crystal; space group; system; functional; remark; total magnetic moment per atom [μB/atom]; experiment
orthorhombic Co2FeB; Pnma; -; PBE; -; 1.2; -
orthorhombic NiSr2F6; Cmce; -; PBE+U; -; 0.2; -
orthorhombic Ag4Pt4CoFe3; Pmm2; -; PBE; -; 1.1; -
orthorhombic Fe3MnGe8; C222; -; PBE; -; 0.4; -
rhombohedral Fe3Y; R-3m; (0001) biaxial strain, ε_∥ = +2%, ε_⊥ = 0; PBEsol; -; 1.3; unstrained Fe3Y (R-3m): net moment 1.22 μB/atom (at a low temperature)
monoclinic CoPt2MnB2; Cm; (001) in-plane biaxial strain of +3.6%; revPBE; -; 0.7; -
NiPS3; C2/m; +2.4% uniaxial strain along [010]; LDA; not the ground state; 0.0; -
tetragonal VHfO4; I-4m2; -; r2SCAN; -; 0.2; -
cubic vanadium dioxide (VO2); Fm-3m; -; r2SCAN; -; 0.3; -
orthorhombic V2TiHfO8; C222; (010) in-plane biaxial strain of -1%; PBE; -; 0.2; -
trigonal Ni9Fe2Mn; P-3m1; (0001) biaxial strain, ε_∥ = +1.5%, ε_⊥ = 0; r2SCAN; -; 1.4; -
rhombohedral Cr2Co2SrO8; R-3; -; PBE+U; -; 0.0; -
β-manganese pyrovanadate; C2/m; ε_[010] = -1.2%, uniaxial; PBE; -; 0.9; -
rhombohedral AlFeBi2O6; R-3; (0001) biaxial strain, ε_∥ = +2%, ε_⊥ = 0; PBEsol; -; 0.5; -
orthorhombic Nb2EuLi2O7; Cmcm; -; PBE+U; -; 0.0; -
monoclinic ZnCo7O8; Cm; -; r2SCAN; -; 0.2; -